Simulation summary

With r2SCAN+rVV10, we obtain for KZnAs (P4/nmm, tetragonal) an average volume per atom of 24 Å^3/atom. When KZnAs (P63/mmc) is measured, the volume is 26.43 Å³/atom (diffraction). With r2SCAN, we obtain for ZrAgIn (F$\bar{4}$3m, cubic) an elastic shear modulus of 46 GPa and an elastic modulus of 120 GPa. With r2SCAN+rVV10, we obtain for La$_4$Ga$_2$O (I4/mmm, tetragonal) a B$_0$ of 61 GPa. With derived from HSE06, and from the study of doping limits (r2SCAN+rVV10, against HSE06's band edges), we obtain for Sb$_4$Te$_3$Se$_3$ (Cm, monoclinic) a width of the Fermi-level window between the doping limits of 0.68 eV. Calculations on AgAlSiSe$_4$ (I$\bar{4}$, tetragonal) with r2SCAN+rVV10 yield an average volume per atom of 25 Å^3/atom. With r2SCAN, we obtain for CaLaAl (P6$_3$/mmc, hexagonal) a magnetic moment per atom of 0.0 μB per atom. Calculations on TiSn$_2$O$_6$ (P$\bar{4}$2$_1$m, tetragonal) with r2SCAN+rVV10 yield an average volume per atom of 11 Å^3/atom. Calculations on CuZn$_2$AlSe$_4$ (I$\bar{4}$2m, tetragonal) with HSE06 yield a calculated lowest direct bandgap of 2.24 eV and a bandgap calculated with spin–orbit coupling (SOC) of 2.18 eV. Calculations on rock-salt ScS with r2SCAN+rVV10 yield an average surface energy γ$_{avg}$ of the Wulff particle of 0.776 J m⁻², a largest {hkl} Wulff area fraction of 100 %, a flatness of the equilibrium crystal shape of 1, an elongation of the crystal's equilibrium form of 1 and an E$_f$ of a 5 nm nanoparticle of -2.024 eV/atom. Calculations on Ho$_4$Tl$_5$(10$\bar{1}$2) (P6$_3$/mcm, hexagonal) with r2SCAN (remark: perhaps lowered by a distortion) yield a surface formation energy of 0.9 J m⁻². Calculations on Ti$_3$Se$_4$(11$\bar{2}$0) (P6$_3$/m, hexagonal) with PBEsol yield a work function φ of 4.5 eV. With r2SCAN, we obtain for TaPd$_4$Au$_4$ (I4/mmm, tetragonal) a calculated band gap of 0.0 eV. With r2SCAN, we obtain for K2NiF4-type Sr$_2$RuO$_4$ a density ρ of 5.88 g cm⁻³, a formation energy with respect to competing phases of -11 meV per atom, an atomization energy per atom of 5.39 eV/atom and a total density of states (TDOS) at E$_F$ of 0.22 per eV per atom. When Sr2RuO4 (I4/mmm) is measured, the density is 5.911 g/cm³ (K2NiF4 type). With the study of a defect (r2SCAN, against HSE06's band edges), we obtain for a H interstitial defect in Y$_3$InO$_6$ (R$\bar{3}$, rhombohedral) a defect formation energy E$_f$ (E$_F$ at midgap, most favorable chemical potentials) of 0.86 eV. With r2SCAN, we obtain for Sr5LaO6 (C2/m) a magnetic moment per atom of 0.0 μB per atom. Calculations on Y$_2$GaAs (Cmcm, orthorhombic) with r2SCAN yield a magnetic moment per atom of 0.0 μB per atom. Calculations on wurtzite LiBr (P6$_3$mc, hexagonal) with r2SCAN+rVV10 yield an elastic shear modulus of 7 GPa and an elastic modulus of 19 GPa. Experimentally, LiBr (NaCl structure, Fm-3m) has a Young's modulus of 37.67 GPa (polycrystal, 298 K, Voigt-Reuss-Hill average of single-crystal constants, from single-crystal elastic constants). Experimentally, LiBr (rock salt, Fm-3m) has a shear modulus of 14.7 GPa (300 K, Hill average of single-crystal elastic constants, ultrasonic pulse). With HSE06, we obtain for chalcopyrite CdSiAs2 (I-42d) a calculated lowest direct bandgap of 1.32 eV and a bandgap calculated with spin–orbit coupling (SOC) of 1.27 eV. As measured, it has a band gap of 1.55 eV (chalcopyrite, at Γ) and a band gap of 1.6 eV. Calculations on La3V2N6 (I4/mmm) with r2SCAN yield a density ρ of 6.58 g cm⁻³, a formation energy with respect to competing phases of -140 meV per atom, an atomization energy per atom of 6.07 eV/atom and a total density of states (TDOS) at E$_F$ of 0.25 per eV per atom. With r2SCAN, we obtain for α-PbAlO(BO$_3$) a B$_0$ of 87 GPa. With RPBE, we obtain for L21 Co$_2$FeSi(110) (remark: on (110), next to Fe) a RPBE energy of the H$_2$ dissociation transition state relative to the gas-phase molecule and clean surface of 0.05 eV. With r2SCAN, we obtain for MgNi$_2$Sb(10$\bar{1}$6) (P6$_3$/mmc, hexagonal) (no spin) a work function φ of 4.0 eV. With r2SCAN+U, we obtain for Sr$_7$Cu$_8$MnO$_{16}$ (I$\bar{4}$m2, tetragonal) an elastic shear modulus of 58 GPa and an elastic modulus of 149 GPa. Calculations on Cs$_2$CuAuBr$_6$ (I4/mmm, tetragonal) with r2SCAN+rVV10 yield a B$_0$ of 19 GPa. With r2SCAN, we obtain for CdBe$_2$Se$_3$ (Fdd2, orthorhombic) a ΔE$_f$ of -0.8 eV/atom. Calculations on Ba$_2$SrTeO$_6$ (R$\bar{3}$, rhombohedral) with HSE06 yield a ΔE$_f$ of -2.4 eV/atom. Calculations on Cs$_5$AsS$_4$Cl$_2$ (Amm2, orthorhombic) with DD-r2SCANH with spin-orbit coupling yield an E$_g$^dir − E$_g$ (DD-r2SCANH) of 0.03 eV. With r2SCAN, we obtain for Si$_3$P$_4$ (I$\bar{4}$2m, tetragonal) a B$_0$ of 71 GPa. Calculations on Ti$_2$MoIn(110) (Fm$\bar{3}$m, cubic) with r2SCAN yield a work function φ of 4.6 eV. Calculations on CaMg$_2$As$_2$ (P$\bar{3}$m1, trigonal) with HSE06+D3 yield a magnetic moment per atom of 0.0 μB per atom. With r2SCAN, we obtain for Li$_2$Ta$_3$N$_5$ (C2/m, monoclinic) a density ρ of 10.49 g cm⁻³, a formation energy with respect to competing phases of 22 meV per atom, an atomization energy per atom of 6.39 eV/atom and a total density of states (TDOS) at E$_F$ of 0.15 per eV per atom. Calculations on AgZn$_2$AlSe$_4$ (I$\bar{4}$2m, tetragonal) with r2SCAN yield a density ρ of 5.10 g cm⁻³, a formation energy with respect to competing phases of 10 meV per atom and an atomization energy per atom of 3.22 eV/atom.